Simulation summary

formula & space group & case & method & remark & result & measured \\
\hline
Fe5Pt & Cmmm & - & DFT-PBEsol & - & longitudinal sound speed in the polycrystalline material 5.492 km/s; v_t (polycrystal) 2.889 km/s; θ_D from elastic constants 419.4 K & - \\
Cu2ZnGeTe3S & Cm & - & HISS & doubtful: it includes the strain energy of another functional's geometry & mixing enthalpy with respect to I-42m Cu2ZnGeTe4 and I-42m Cu2ZnGeS4 30.87 meV per atom & - \\
AgTaO3 & C2/m & - & DFT (r2SCAN) & - & total (electronic + ionic) dielectric constant 16.2 & AgTaO3 (R3c): static permittivity 150 (powder, dielectric measurement at 1 MHz) \\
Y3Ni2Au & P4/mmm & on the lattice of Y3Ni2Cu & SCAN & - & DOS near E_F (about ±0.2 eV) 0.676 states/eV per atom & - \\
Mg4Cu3In & P4/mmm & - & PET-OMAD-S (machine-learned potential) & doubtful: it relaxed to a cell whose proportions differ from the given one's by over 8% & bulk elastic modulus 63 GPa & - \\
Fr2RbBiH3F3 & Fmm2 & - & hybrid DFT (HSE06) & - & crystal density 5.364 g/cm3; average nearest-neighbour interatomic distance 2.434 angstrom; lattice parameter a 9.785 angstrom; unit-cell edge length b 9.958 angstrom; lattice parameter c 10.17 angstrom; mean nearest-neighbor distance d_NN(F) 2.382 angstrom & - \\
TaMnIrAl & F-43m & -0.75% uniaxial strain parallel to [111] & DFT-PBEsol & - & elastic strain energy 0.893 meV per atom; uniaxial stress (+ tensile, − compressive) -2.672 GPa & - \\
CsHg2 & Imma & - & hybrid DFT (HSE06) & doubtful: it relaxed to a cell whose proportions differ from the given one's by over 8% & DOS near E_F (about ±0.2 eV) 0.550 states/eV per atom & - \\